Calculated properties

| Compound | Symmetry | Case | expt. | Method | Remark | net magnetic moment μ [μ_B/atom] |
|---|---|---|---|---|---|---|
| monoclinic SiMnSe₄ | No. 12 | (100)-plane biaxial strain: +1%, cell clamped out of plane | - | rVV10 | - | 0.47 |
| VCo | P4/nmm | - | - | LDA+SOC | - | 0.36 |
| tetragonal PdAu₄FeSb | No. 123 | - | - | PBEsol | not the ground state | 0.00 |
| cubic NiFe | No. 221 | - | NiFe (alloy, Fm-3m): saturation moment per atom = 1.64 μB (magnetic induction) | PBEsol | - | 1.75 |
| stannite-type InMn₂CuSe₄ | No. 121 | - | - | MS-PBEl | - | 0.00 |
| tetragonal NiPt₂Lu | No. 123 | - | - | PBEsol | - | 0.10 |
| monoclinic VKSe₂O₈ | No. 12 | - | - | r2SCAN | - | 0.17 |
| hexagonal ZnNi₆Zr | No. 187 | - | - | rev-vdW-DF2 | - | 0.03 |
| cubic Ni₇LaO₁₂ | No. 204 | constrained to the LuNi₇O₁₂ lattice | - | r2SCAN | - | 0.35 |
| tetragonal IrNiCo₄Ti₂ | No. 123 | constrained to the Ti₂Co₄IrPt lattice | - | optB86b-vdW | - | 0.15 |
| FeB-type MnB | No. 62 | biaxially strained by +1.5% in the (010) plane | unstrained MnB (Pnma): saturation moment per atom = 0.93 μB (VSM) | r2SCAN-L | - | 1.01 |
| monoclinic CoFe₄Mn₃ | No. 10 | under an applied pressure of 10 GPa | - | PBEsol | - | 1.57 |
| trigonal V₂CoBa₃O₉ | No. 164 | constrained to the Ba₃CoNb₂O₉ lattice | - | HSE06 | - | 0.20 |
| rhombohedral SnMnTl₄F₁₂ | No. 166 | under an applied pressure of 6 GPa | - | r2SCAN | - | 0.17 |
| MnFe3 | P4/mmm | - | - | PBEsol | - | 1.79 |
| monoclinic Hf₂VSeS₅ | No. 8 | under an applied pressure of 3 GPa | - | r2SCAN+rVV10 | - | 0.12 |
| tetragonal CoUP₂ | No. 129 | uniaxially strained by +3% along [001], zero transverse strain | - | r2SCAN | - | 0.66 |
| Na2SrMnP2O8 | P-3m1 | on the lattice of Na2BaMnP2O8 | - | PBEsol | - | 0.36 |
| trigonal CuCo₂Ti₃ | No. 164 | - | - | LDA | - | 0.00 |
| hexagonal Bi₂NiMn₆ | No. 189 | biaxially strained by -1% in the (101̄0) plane | - | HSE06 | doubtful | 0.05 |
| ZnMn2TiO6 | R3 | +1.5% biaxial strain in the (0001) plane | - | rMS-RPBEl | - | 0.20 |
| ReTe2Cl12 | P-1 | +2.4% uniaxial strain along [001] | - | rev-vdW-DF2 | - | 0.20 |
| NpH3 | P-3m1 | +3.6% biaxial strain in the (0001) plane, other dimensions held | - | HSE06 | - | 0.00 |
| tetragonal InCo₂MnN | No. 123 | uniaxially strained by +1.6% along [001], zero transverse strain | - | HSE06 | - | 1.18 |
| hexagonal Mn3Ge | P63/mmc | -0.75% uniaxial strain along [0001] | unstrained Mn3Ge (D0_22, I4/mmm): saturation moment per atom = 0.23 μB (298 K, composition Mn3.4Ge) | MS-PBEl | - | 2.45 |
| Ni3Se | Cmcm | on the lattice of Pd3Se | - | AM05 | - | 0.00 |
| orthorhombic YFe₂O | No. 74 | - | - | mBEEF | doubtful: the cells may be in different spin or electronic states, so their differences needn't come from the stated change | 0.10 |
| trigonal Mn₃Zr₂Hf | No. 164 | FM state | - | r2SCAN | - | 1.26 |
| monoclinic Al₂Cu₆CoPt₃ | No. 8 | - | - | r2SCAN+rVV10 | - | 0.16 |
| hexagonal ZnFe₃Ge₂ | No. 191 | - | - | r2SCAN | - | 1.04 |
| Ti3Pt5 | P2/m | - | - | PBEsol | - | 0.00 |
| tetragonal SnAgMn₂S₄ | No. 121 | - | - | v2-sregTM | - | 0.00 |